{"compound": "Heusler FeCo2Ge", "space_group": "Fm-3m, no. 225", "method": "DFT-LDA", "average volume per atom [Å^3/atom]": 10.9}
{"compound": "NiAuCu3In", "space_group": "P-6m2, no. 187", "method": "TM", "average volume per atom [Å^3/atom]": 13.8}
{"compound": "ordered Sr0.75Ca0.25ZrO3", "space_group": "P-42m, no. 111", "method": "HSE06 hybrid DFT", "average volume per atom [Å^3/atom]": 13.7}
{"compound": "MnP-type PdGe", "space_group": "Pnma", "method": "r2SCAN meta-GGA", "average volume per atom [Å^3/atom]": 16.1, "measured": "volume = 15.75 Å³/atom (diffraction)"}
{"compound": "FeCu2", "space_group": "Fmmm, no. 69", "method": "MACE-MPA-0 (machine-learned potential)", "remark": "not the ground state", "average volume per atom [Å^3/atom]": 12.0}
{"compound": "Au4Ga3Bi3", "space_group": "P3m1, no. 156", "method": "r2SCAN meta-GGA", "average volume per atom [Å^3/atom]": 23.5}
{"compound": "NaLiZnO2", "space_group": "P3m1, no. 156", "method": "GGA-PBEsol", "average volume per atom [Å^3/atom]": 10.8}
{"compound": "γ''-NbNi3", "space_group": "I4/mmm", "system": "+0.75% biaxial strain in the (001) plane", "method": "r2SCAN meta-GGA", "average volume per atom [Å^3/atom]": 12.1, "measured": "unstrained NbNi3 (I4/mmm): volume = 12.14 Å³/atom (diffraction)"}
{"compound": "Ag4PbGeSe2Te4", "space_group": "Cm, no. 8", "method": "PET-MAD-S 1.6 (machine-learned potential)", "average volume per atom [Å^3/atom]": 29.4}
{"compound": "Pt3AuSn8", "space_group": "R-3", "method": "PET-MAD-S 1.6 (machine-learned potential)", "average volume per atom [Å^3/atom]": 23.7}
{"compound": "Nb3CrAl2B2", "space_group": "P3m1, no. 156", "method": "PET-OMat-S (machine-learned potential)", "average volume per atom [Å^3/atom]": 14.5}
{"compound": "Mg2Hg2S3Te", "space_group": "Pmmm", "method": "SevenNet-l3i5 (machine-learned potential)", "average volume per atom [Å^3/atom]": 22.4}